Crystal; Space group; Case; experimental value; Method; Result
TlSn4S8; C2/m, #12; -; -; r²SCAN+rVV10; incompressibility 27 GPa
La7Ni3; P63mc, #186; -; -; r²SCAN; formation energy -0.20 eV per atom
tetradymite Bi2Te2S; -; temperature: 600, carriers: holes, doping: 19; -; phonons at Γ and the response to a field (r²SCAN+rVV10); "static dielectric constant used in AMSET 59.8; effective polar optical phonon energy ħω_po 23 meV"
Ti4CN3; Pm-3m; -; -; linear response in PBEsol; λ 0.52
chalcopyrite MgSnAs2; I-42d; temperature: 300, grain: 2; -; r²SCAN+rVV10; c-axis phonon thermal conductivity κph at room temperature (Boltzmann transport equation, r²SCAN meta-GGA) 13.39 W/m-K
Ba2Cu2O5; Pna21; -; -; r²SCAN+U; Γ_4ph/Γ_total of heat-carrying phonons at room temperature (r2SCAN+U, BTE) 6.7 %
Ca3Al2O6; P1, #1; -; Ca3Al2O6 (Pm-3m): volume 13.43 Å³/atom (diffraction); r²SCAN; cell volume per atom 15.0 Å3/atom
NaPbF3; Pnma, #62; -; -; r²SCAN; theoretical band-gap energy 4.99 eV